| crystal | space group | system | method | remark | result | measured |
|---|---|---|---|---|---|---|
| AuCuSn₂ intermetallic | P6̄m2 | -3% strain applied along the [11̄00] axis | DFT (PBE) | - | calculated energy band gap 0.00 eV | - |
| C1 N1 Nb2 | P4/mmm | +4.5% [100] uniaxial strain, lateral dimensions fixed | r2SCAN meta-GGA | - | calculated energy band gap 0.00 eV | - |
| tetragonal CsO₂ | - | 2 GPa | DFT (PBEsol) | - | frequency of the lowest Γ-point optical mode (negative values denote imaginary frequencies) 156.9 cm⁻¹ | - |
| Ge2SSe | - | sheet | DFT (PBE) | - | E_vac − E_VBM 4.68 eV | - |
| As2 B3 Ga1 Sb2 | P3m1 | +1.6% [0001] uniaxial strain, lateral dimensions fixed | DFT (PBEsol) | - | calculated energy band gap 0.00 eV | - |
| Mg7S5Se2 | I-4m2 | - | DFT (PBEsol) | - | enthalpy of formation -1.35 eV per atom | - |
| Mo2S3Se | P3m1 | +3% uniaxial strain along [1-100] | PBE+D3(BJ) | without LO-TO splitting | top zone-centre optical mode 455 cm⁻¹ | - |
| ZrMoMn₂Ru₄ intermetallic | R3̄m | biaxially strained by -0.75% in the (0001) plane | DFT (PBEsol) | - | a-axis length 4.300 Å; c lattice constant 21.43 Å; density 10.18 g/cm³; average nearest-neighbour interatomic distance 2.611 Å; shortest Mn nearest-neighbour distance 2.604 Å; largest Mn–ligand distance in the first coordination shell 3.065 Å | - |
| Se1 Te5 Zn6 | P3m1 | - | r2SCAN meta-GGA | - | effective mass of electrons 0.17 m0 | - |
| CoCuAl₃ intermetallic | I4mm | - | PET-OMat-S (machine-learned potential) | - | average volume per atom 13.3 Å^3/atom | - |
| MnFe₅ intermetallic | P3̄m1 | - | MEAM (force field) | - | average volume per atom 11.8 Å^3/atom | - |
| alpha-GeTe | R3m | -0.5% biaxial strain in the (11-20) plane | SevenNet-0 (machine-learned potential) | - | average volume per atom 28.2 Å^3/atom | unstrained GeTe (Fm-3m): volume 27.27 Å³/atom (diffraction) |
| strontium calcium titanium oxide (SrCaTi₂O₆) | P4/mmm | - | MACE-MPA-0 (machine-learned potential) | - | average volume per atom 12.0 Å^3/atom | - |
| Ca3 S1 Se2 | P3m1 | - | PET-MAD-S 1.6+D3(BJ) (machine-learned potential) | - | Hill shear modulus 34.46 GPa; isotropic Young's modulus in the Voigt–Reuss–Hill (VRH) scheme 85.04 GPa; highest Γ-point phonon frequency of the simulation cell 329.9 cm⁻¹; E − E(P6̄m2 order, 38% unlike pairs) -4.348 meV per atom | - |
| Ta5VN6 | Cm | - | r2SCAN meta-GGA | - | average volume per atom 11.0 Å^3/atom | - |
| Lu1 Nb1 O8 Si2 | I4̄m2 | - | DFT (PBEsol) | - | frequency of the lowest Γ-point optical mode (negative values denote imaginary frequencies) 120.8 cm⁻¹; ε_∞ (isotropic average) 4.462; static refractive index n(0) averaged over directions 2.112; refractive index difference n_e − n_o 0.087 | - |